{"formula": "cubic gold", "sg": "Im-3m", "xc": "SCAN", "density of states at the Fermi level [states/eV per atom]": 0.273, "average Fermi velocity [10⁵ m/s]": 14.65, "elastic stiffness constant C11 [GPa]": 163.2, "elastic stiffness constant C12 [GPa]": 168.8, "elastic stiffness constant C44 [GPa]": 57.35}
{"formula": "cubic calcium sulfide", "sg": "Fm-3m", "case": "with the lattice vectors of SrS", "xc": "DFT-PBEsol", "average distance from each atom to its closest neighbor [Å]": 2.988, "⟨d⟩ from the Ca site to its 6 NNs [Å]": 2.988}
{"formula": "hexagonal zirconium rhodium boride (ZrRh3B2)", "sg": "P6/mmm", "xc": "SevenNet-l3i5 (machine-learned potential)", "bulk modulus B [GPa]": 231}
{"formula": "InAlO3", "sg": "Cm", "case": "-1% biaxial strain in the (001) plane", "xc": "DFT (LDA)", "theoretical lowest direct bandgap [eV]": 2.169}
{"formula": "monoclinic platinum palladium nickel silicide (PtPd4NiSi3)", "sg": "Pm", "xc": "DFT-PBEsol", "theoretical band gap [eV]": 0.00}
{"formula": "rhombohedral silver", "sg": "R-3m", "case": "-1.5% [1-100] uniaxial strain", "xc": "DFT-r2SCAN", "cell volume per atom [Å3/atom]": 17.3, "measured": "unstrained Ag (Fm-3m): volume = 16.87 Å³/atom (diffraction)"}
{"formula": "PtNiCu3", "sg": "R3m", "case": "+3% biaxial strain in the (0001) plane", "xc": "DFT-r2SCAN", "density of states within about 0.2 eV of the Fermi energy [states/eV per atom]": 0.618, "spin polarization near E_F [%]": -46.01, "largest single-site spin moment (m_max) [μ_B]": 0.831}
{"formula": "Na2TaNbO6", "sg": "P4/m", "case": "+3% biaxial strain in the (001) plane", "xc": "DFT-r2SCAN", "electron band mass [m0]": 0.45}
{"formula": "β-germanium nitride", "xc": "SevenNet-0 (machine-learned potential)", "cell volume per atom [Å3/atom]": 12.7}
{"formula": "Cu2ScAlO4", "sg": "P-6m2", "case": "+3% biaxial strain in the (11-20) plane", "xc": "DFT (LDA)", "theoretical band gap [eV]": 1.63}
{"formula": "trigonal Ga2CS", "sg": "P3m1", "case": "ε_biax = +1.2% in the (10-10) plane", "xc": "DFT-PBEsol", "remark": "doubtful", "average distance from each atom to its closest neighbor [Å]": 2.093, "minimum distance from Ga to its nearest neighbors [Å]": 1.982, "first-shell Ga bond distance (max.) [Å]": 2.061}
{"formula": "wurtzite ZnO", "sg": "P63mc", "case": "+2% uniaxial strain along [11-20], other dimensions held", "xc": "DFT-PBE", "theoretical band gap [eV]": 0.68, "measured": "unstrained ZnO (P63mc): band gap = 3.44 eV"}
{"formula": "orthorhombic strontium zirconium titanium oxide (Sr2ZrTiO6)", "sg": "Amm2", "case": "starting from the Amm2 structure", "xc": "MACE-MPA-0 (machine-learned potential)", "shear modulus (VRH average) [GPa]": 46.56, "polycrystalline Young's modulus (Hill) [GPa]": 124.0, "Hill-averaged Poisson ratio": 0.332, "polycrystalline longitudinal sound velocity [km/s]": 6.123, "shear sound speed (polycrystalline) [km/s]": 3.072, "Θ_D (elastic) [K]": 427.6}
{"formula": "alpha-BeCl2", "sg": "Ibam", "case": "+1.5% uniaxial strain along [001]", "xc": "DFT (LDA)", "electron band mass [m0]": 0.37}
{"formula": "Mo2SiGe3", "sg": "Pm", "xc": "CHGNet 0.3.0 (machine-learned potential)", "cell volume per atom [Å3/atom]": 15.6}
{"formula": "monoclinic silver lead tin sulfide (Ag2PbSnS4)", "sg": "C2/m", "xc": "DFT (LDA)", "cell volume per atom [Å3/atom]": 19.9}